Cu<sub>26</sub>Ba<sub>3</sub>O<sub>16</sub> (R32, no. 155), temperature: 300 by r²SCAN+U -> lattice thermal conductivity in its best direction at 300 K by the Boltzmann equation in r2SCAN+U 0.75 W/(m K), mean lattice thermal conductivity with one isotope of each element at 300 K by the Boltzmann equation in r2SCAN+U 0.72 W/(m K), share of the heat-carrying phonons' scattering that is by four-phonon collisions at 300 K by the Boltzmann equation in r2SCAN+U 17.4 %, free path beyond which half of the heat is carried at 300 K by the Boltzmann equation in r2SCAN+U 8.7 nm, lattice thermal conductivity along a at 300 K by the Boltzmann equation in r2SCAN+U 0.70 W/(m K), lattice thermal conductivity along b at 300 K by the Boltzmann equation in r2SCAN+U 0.70 W/(m K)
CuO (P42/m), temperature: 300 by Boltzmann equation in r²SCAN+U -> mean width of the phonons, as a share of their frequency, at 300 K by the Boltzmann equation in r2SCAN+U 0.92 %, share of the lattice thermal conductivity that is tunnelling between modes at 300 K by the Boltzmann equation in r2SCAN+U 1.61 %
rutile iridium dioxide by r²SCAN, from the optical spectrum -> plasma energy of the free electrons 3.91 eV
FeB-type HfSi (Pnma) by r²SCAN -> volume 16.9 Å³/atom; vs expt.: volume 16.97 Å³/atom (diffraction)
Mg<sub>2</sub>Ga<sub>2</sub>C<sub>5</sub>N<sub>10</sub> (P1, no. 1) by r²SCANh -> electronic permittivity 3.15, lowest optical vibration at Γ 59 cm⁻¹, highest vibration at Γ, with the longitudinal shift 2297 cm⁻¹
NbTaCa<sub>2</sub>O<sub>4</sub>F<sub>2</sub> (Ima2, no. 46) by r²SCAN -> net moment 0.00 μB/atom
MoON (Pmmn, no. 59) by r²SCAN -> volume 12.1 Å³/atom
Sc2SnS5 (Imm2) by r²SCAN -> bulk modulus 50 GPa
tungsten(VI) oxide (R3c, no. 161) by r²SCAN -> calculated least direct gap 2.63 eV; vs expt.: WO3 (P21/c): smallest direct gap 3.5 eV (direct optical gap, photoelectrochemical)
Na2SrMg2Ge2 (R-3m), (0001) surface by r²SCAN+rVV10 -> surface energy 0.32 J/m2
Mo<sub>2</sub>ScB<sub>6</sub> (R-3m, no. 166) by r²SCAN -> calculated band gap 0.00 eV
AgHfMgB<sub>3</sub> (P-3m1, no. 164) by r²SCAN -> shear modulus 98 GPa, Young's modulus 239 GPa